First-principles data

| formula | space group | system | method | result | lab value |
|---|---|---|---|---|---|
| Li4Cu3PS3 | No. 156 | without spin polarization | DFT (r2SCAN) | volume 16.0 Å³/atom | - |
| SrAcAsTe | No. 129 | - | r2SCAN+rVV10 | volume 34.8 Å³/atom | - |
| half-Heusler LiMgBi | No. 216 | - | PBEsol's harmonic phonons | zero-point shift of the gap at a fixed lattice -28 meV; shift of the gap at 300 K at a fixed lattice -64 meV | - |
| ZrGeSb | P4/nmm | - | DFT (r2SCAN) | energy of formation -0.65 eV/atom | - |
| K3OsNb2O9 | P-3m1 | - | DFT (r2SCAN) | energy of formation -2.34 eV/atom | - |
| indium arsenide (InAs) | No. 194 | - | DFT (PBE) | volume 24.1 Å³/atom | InAs (F-43m): volume 27.79 Å³/atom (diffraction) |
| Y3Mg3Co4 intermetallic | No. 38 | - | DFT (r2SCAN) | largest atomic moment 1.86 μB | - |
| Mg3PoSe2 | Cmc21 | - | r2SCAN+rVV10 | energy of formation -1.20 eV/atom | - |
| strontium gallium silicide (SrGaSi) | No. 187 | - | DFT (PBE) | density 4.24 g/cm³; energy above competing phases -26 meV/atom; cohesive energy 3.39 eV/atom; states at Fermi level 0.37 per eV per atom | - |
| sodium calcium antimonide (NaCaSb) | No. 62 | - | r2SCAN+rVV10 | calculated band gap 1.49 eV | - |
| cesium sodium scandium hydride (Cs2NaScH6) | No. 225 | - | G0W0 with the Bethe-Salpeter equation (from r2SCAN) | calculated optical gap by G0W0 and the Bethe-Salpeter equation 4.36 eV; energy of the lowest direct exciton by G0W0 and the Bethe-Salpeter equation 4.36 eV; calculated binding energy of the exciton that the optical gap counts 1.44 eV | - |
| W2HI2Br3 | Ama2 | - | r2SCAN+U+rVV10 | lowest optical vibration at Γ 28 cm⁻¹; highest vibration at Γ, without the longitudinal shift 1482 cm⁻¹ | - |
| zirconium titanium fluoride (ZrTiF6) | No. 225 | - | r2SCAN+U | spin polarisation of a current along its best direction 0.0 %; largest altermagnetic splitting 0.00 eV; mean altermagnetic splitting 0.000 eV | - |
| W3Al | Pm-3n | - | DFT (PBE) | energy of formation -0.07 eV/atom | - |
| double perovskite Ba2MgTeO6 | - | - | HSEsol | net moment 0.00 μB/atom | - |
| ThTc2Ru2B4 | P42 | no spin | DFT (r2SCAN) | energy of formation -0.49 eV/atom | - |
| iridium palladium boride (Ir2PdB3) | No. 194 | - | DFT (r2SCAN) | shear modulus 66 GPa; Young's modulus 182 GPa | - |
| Ti2AlGe2 | Pmmn | - | DFT (r2SCAN) | net moment 0.00 μB/atom | - |
| Mn3Br7 | P-1 | - | r2SCAN+U+rVV10 | largest atomic moment 4.48 μB; magnetisation 0.00 T; size of the spin polarisation at Fermi level 0.0 %; lead of parallel spins over the best other order -6 meV per magnetic atom | - |
| gadolinium magnesium antimonide (Gd6MgSb2) | No. 189 | - | DFT (PBE) | density 7.41 g/cm³; energy above competing phases 47 meV/atom; cohesive energy 3.77 eV/atom; states at Fermi level 0.78 per eV per atom | - |
| cesium lithium gallium fluoride (Cs2LiGaF6) | No. 164 | - | r2SCAN+rVV10 | density 4.62 g/cm³; energy above competing phases -23 meV/atom; cohesive energy 4.28 eV/atom | - |
| Sm4O4Se3 | No. 38 | - | DFT (PBE) | energy of formation -2.77 eV/atom | - |
| VMoO3F | No. 38 | - | hybrid DFT (HSE06) | band gap by HSE06 0.25 eV | - |
| lithium vanadium nitride (LiVN2) | No. 33 | - | DFT (r2SCAN) | density 3.18 g/cm³; energy above competing phases -1 meV/atom; cohesive energy 4.97 eV/atom | - |
| manganese cobalt silicide (Mn3Co11Si2) | No. 221 | - | DFT (r2SCAN) | density 8.01 g/cm³; cohesive energy 4.63 eV/atom; states at Fermi level 0.62 per eV per atom | - |
| cobalt fluoride (CoF3) | No. 65 | - | hybrid DFT (HSE06) | volume 13.8 Å³/atom | CoF3 (R-3c): volume 12.09 Å³/atom (diffraction) |
| TcMnIr2 intermetallic | No. 51 | - | DFT (PBEsol) | largest atomic moment 2.26 μB; magnetisation 0.00 T; size of the spin polarisation at Fermi level 0.0 % | - |
| Al3SbTe6 | P31m | - | r2SCAN+rVV10 | calculated band gap of a free layer 1.39 eV | - |
| cesium cobalt oxide (Cs5Co2O7) | No. 63 | - | r2SCAN+U | density 4.54 g/cm³; energy above competing phases 77 meV/atom | - |
| Zr3Co3Ge3H2 | No. 189 | - | DFT (r2SCAN) | energy of formation -0.57 eV/atom | - |
| ScMnGe | P-62m | - | PBEsol+DMFT at 600 K with a fixed double counting, paramagnetic | paramagnet's gap by DMFT 0.0 eV; largest instantaneous local moment along one axis by DMFT 3.33 μB; paramagnet's largest lasting local moment along one axis by DMFT 3.1 μB | - |
| full-Heusler LiPd2Ge | - | - | DFT (PBE) | density 8.64 g/cm³; cohesive energy 3.79 eV/atom; states at Fermi level 0.46 per eV per atom | - |